Co4AgPd (space group P4/mmm) / PBEsol / mean density of states in a window of roughly ±0.2 eV centred on E_F 0.860 states/eV per atom / spin polarisation of the electronic states near the Fermi level -61.13 % / maximum site-projected spin moment 1.708 Bohr magnetons
TlSe-type In0.5Ga0.5Se (space group I4/mcm), initialized in the I4cm phase / LDA / mean density of states in a window of roughly ±0.4 eV centred on E_F 0.159 states/eV per atom
Fe3Al2Si (space group P-3m1), under biaxial strain of -1% in the (0001) plane / PBEsol / mean density of states in a window of roughly ±0.2 eV centred on E_F 0.905 states/eV per atom / spin polarisation of the electronic states near the Fermi level -31.05 % / maximum site-projected spin moment 0.342 Bohr magnetons / direction-averaged in-plane stress σ_ip (positive for tension) -5.032 GPa
NaCuI6 (space group P-1) / r2SCAN / heat of formation -0.55 eV/atom
InCuTiCl6 (space group P312), (0001) biaxial strain, ε_∥ = +1.5%, ε_⊥ = 0 / PBEsol / elastic strain energy 1.807 meV per atom / direction-averaged in-plane stress σ_ip (positive for tension) 0.916 GPa
V5CoSi2 (space group P-4m2), +3.6% [110] uniaxial strain, lateral dimensions fixed / r2SCAN (remark: doubtful) / elastic strain energy 17.60 meV per atom
MoN (space group P63/mmc), +0.8% uniaxial strain parallel to [1-100] / HSE06 / calculated bandgap energy 0.00 eV [experimental value: unstrained MoN (P63mc): band gap 0 eV (a metal, no gap)]
W3CrO12 (space group Cm), P = 5 GPa / PBEsol / V/N 13.2 Å³/atom